Compound & Symmetry & Case & Theory & Remark & Theoretical band-gap energy [eV] & experimental value \\
\hline
K2NiF4-type Sr$_{2}$SnO$_{4}$ & No. 139 & under biaxial strain of -1% in the (001) plane & HSE06@PBE & - & 4.6 & unstrained Sr2SnO4 (Cmce): optical gap 4.6 eV (roughly, at an unstated temperature, by optical absorption) \\
BaLaTi$_{2}$O$_{6}$ & No. 225 & - & DFT (LDA) & - & 0.0 & - \\
TiHfCN & No. 123 & - & DFT (LDA) & - & 0.0 & - \\
CuPt-ordered GaAlAs$_{2}$ & No. 160 & - & HSE06@PBE & - & 0.8 & - \\
Ru$_{4}$PbSi$_{3}$ & No. 146 & - & DFT-r2SCAN & - & 0.0 & - \\
Tl$_{2}$TaNbO$_{6}$ & No. 123 & +1% strain applied along the [110] axis & DFT-r2SCAN & - & 0.3 & - \\
Mo2AlC MAX phase & P63/mmc & at 3 GPa & DFT (LDA) & - & 0.0 & - \\
AuIn$_{3}$ & No. 71 & lattice fixed to that of CuIn$_{3}$ & DFT (LDA) & - & 0.0 & - \\
Ca$_{4}$NSbBr$_{2}$ & No. 119 & P = 3 GPa & PBE0@PBE & - & 2.9 & - \\
CSiO$_{4}$ & No. 109 & -2.4% strain applied along the [110] axis & DFT-PBEsol & - & 4.9 & - \\
PbO & No. 31 & under biaxial strain of -0.8% in the (010) plane & PBE0@PBE & doubtful: the step to a band edge, which was taken from another method's bands, may not hold here & 3.2 & unstrained PbO (α, P4/nmm): band gap 1.96 eV (direct) \\
Ir$_{3}$Al & No. 221 & lattice fixed to that of Ir$_{3}$In & DFT-r2SCAN & - & 0.0 & - \\
Y2InGaO6 & P-6m2 & - & r2SCAN0 & - & 5.0 & - \\
Sr$_{2}$TiSnO$_{6}$ & No. 87 & P = 2.5 GPa & DFT-HSE06 & - & 4.9 & - \\
In$_{3}$AlN$_{4}$ & No. 6 & -1% strain applied along the [100] axis & DFT-r2SCAN & - & 0.8 & - \\
ScTaO$_{4}$ & No. 36 & under biaxial strain of -0.8% in the (100) plane & DFT-PBE & - & 3.5 & - \\
corundum-type In2O3 & R-3c & +3% biaxial strain in the (0001) plane, other dimensions held & PBE0@PBE & - & 2.9 & unstrained In2O3 (corundum (α), R-3c): optical gap 3.7 eV \\
PbZnSe$_{2}$ & No. 156 & - & optB86b-vdW & - & 0.5 & - \\
In$_{2}$GaAlO$_{6}$ & No. 187 & -1.6% strain applied along the [0001] axis & DFT-PBE & - & 1.7 & - \\
Li$_{2}$TaNbO$_{6}$ & No. 148 & under biaxial strain of +3.6% in the (0001) plane & DFT-PBEsol & - & 2.6 & - \\
CuNi$_{3}$Sn$_{2}$Bi & No. 8 & +2% strain applied along the [001] axis & DFT-PBE & - & 0.0 & - \\
LaY$_{2}$LuO$_{6}$ & No. 156 & - & HSEsol & - & 5.4 & - \\
HgIn & No. 166 & - & r2SCAN+D3(BJ) & - & 0.0 & band gap 0 eV (a metal, no gap) \\
CdSnO$_{2}$ & No. 99 & - & HSE06@PBE & - & 1.1 & - \\
CaMg$_{4}$Ta & No. 187 & lattice fixed to that of CaMg$_{4}$Hf & DFT-PBE & - & 0.0 & - \\
Mg$_{3}$ZnTe$_{4}$ & No. 65 & -1.5% strain applied along the [001] axis & DFT (LDA) & - & 0.2 & - \\
Li$_{2}$BiPF$_{12}$ & No. 2 & - & DFT-r2SCAN & - & 3.9 & - \\
TiSn$_{2}$S$_{3}$Se$_{3}$ & - & freestanding sheet, uniaxial ε = -0.5% along the shortest lattice translation & WC & - & 0.0 & - \\
Sn3Si5 & C2/c & -1.2% uniaxial strain along [100] & DFT-r2SCAN & - & 0.7 & - \\
In$_{3}$AlAs$_{4}$ & No. 8 & under biaxial strain of -1.5% in the (001) plane & HSE06@PBE & - & 0.9 & - \\
fluorite CdF2 & Fm-3m & -2% biaxial strain in the (111) plane & PW91 & - & 2.9 & unstrained CdF2 (Fm-3m): band gap 8.0 eV (approximate) \\
ZrGeO4 & Pmma & - & RPBE & - & 1.7 & - \\